r2SCAN + spin-orbit coupling run on GaSnON in Pca21 finished: SOC-corrected r2SCAN band gap = 2.23 eV
r2SCAN + spin-orbit coupling run on KLiCdO2 in C2/m finished: SOC-corrected r2SCAN band gap = 1.87 eV
r2SCAN + spin-orbit coupling run on Rb2CaCdAs2 in P-4m2 finished: SOC-corrected r2SCAN band gap = 0.97 eV
r2SCAN + spin-orbit coupling run on SrAcAsSe in R3m finished: SOC-corrected r2SCAN band gap = 1.15 eV
r2SCAN + spin-orbit coupling run on SrBi2Se4 in Cmcm finished: SOC-corrected r2SCAN band gap = 0.22 eV
r2SCAN + spin-orbit coupling run on SiS2 in I212121 finished: SOC-corrected r2SCAN band gap = 2.83 eV
r2SCAN + spin-orbit coupling run on Ba2YBiO6 in R-3 finished: SOC-corrected r2SCAN band gap = 2.79 eV
r2SCAN + spin-orbit coupling run on Rb2SrPuO6 in Fm-3m finished: SOC-corrected r2SCAN band gap = 0.42 eV
r2SCAN + spin-orbit coupling run on CsCu3Sc2S5 in Cmcm finished: SOC-corrected r2SCAN band gap = 1.31 eV
r2SCAN + spin-orbit coupling run on argyrodite Cu8SiS6 finished: SOC-corrected r2SCAN band gap = 1.12 eV; vs observed: Cu8SiS6 (phase matching PDF 00-039-1198, Pmn21): band gap 1.84 eV (film, photoluminescence)
r2SCAN + spin-orbit coupling run on Na3Sr2YbSb2As in Amm2 finished: SOC-corrected r2SCAN band gap = 0.00 eV
r2SCAN + spin-orbit coupling run on ZnBeSe2 in Pmc21 finished: SOC-corrected r2SCAN band gap = 2.90 eV